{"compound": "Ba2TiTaO6", "space_group": "P4/mmm, no. 123", "method": "MACE-MPA-0 (machine-learned potential)", "formation energy [eV/atom]": -3.2}
{"compound": "Pb3Zr2TiO9", "space_group": "Pm, no. 6", "method": "DFT (PBEsol)", "mean electron effective mass [m_e]": 0.33}
{"compound": "SnO2", "space_group": "P3121, no. 152", "method": "r2SCAN+D3(BJ)", "remark": "doubtful: it includes the strain energy of another functional's geometry", "formation energy [eV/atom]": -1.5, "experiment": "SnO2 (rutile, P42/mnm): formation enthalpy -138.8 kcal/mol"}
{"compound": "YLaN2", "space_group": "P4/mmm", "system": "on the lattice of YLuN2", "method": "DFT (LDA)", "mean distance to the nearest neighbour [Å]": 2.368, "mean distance from the La site to its 6 nearest neighbours [Å]": 2.369}
{"compound": "Ti2CS", "space_group": "P63/mmc", "method": "DFT (PBEsol)", "density of states within about 0.2 eV of the Fermi level [states/eV per atom]": 0.247}
{"compound": "ordered Si0.5Ge0.5", "space_group": "P-6m2, no. 187", "system": "+0.8% biaxial strain in the (10-10) plane", "method": "DFT (LDA)", "remark": "without LO-TO splitting", "highest zone-center phonon frequency [cm-1]": 488, "experiment": "Si0.5Ge0.5 (diamond-type random alloy, Fd-3m): highest zone-centre phonon 490 cm⁻¹ (film, 300 K, Raman scattering)"}
{"compound": "InGaAlSb3", "space_group": "Cm, no. 8", "method": "DFT (PBE)", "remark": "doubtful: it includes the strain energy of another functional's geometry", "formation energy [eV/atom]": -0.1}
{"compound": "Rb2VCS", "space_group": "P-6m2", "method": "RPBE", "remark": "doubtful: it includes the strain energy of another functional's geometry", "formation energy [eV/atom]": 0.2}